CaH2 (P42/nmc), at 16 GPa / r2SCAN0 / calculated Eg: 1.4 eV
CsNa5S6 (Amm2) / LAK / calculated Eg: 1.4 eV
Sn2Ge2SeTe3 (#6), -2.25% axial strain along [100] at fixed cross-section / HSE06@PBE (remark: doubtful: the step to a band edge, which was taken from another method's bands, may not hold here) / calculated Eg: 0.3 eV
ordered InAs0.5Sb0.5 (#115) / rSCAN / calculated Eg: 0.0 eV; vs experiment: InAs0.5Sb0.5 (alloy, zinc blende, F-43m): band gap 0.11 eV (film, 5 K, magneto-infrared transmission)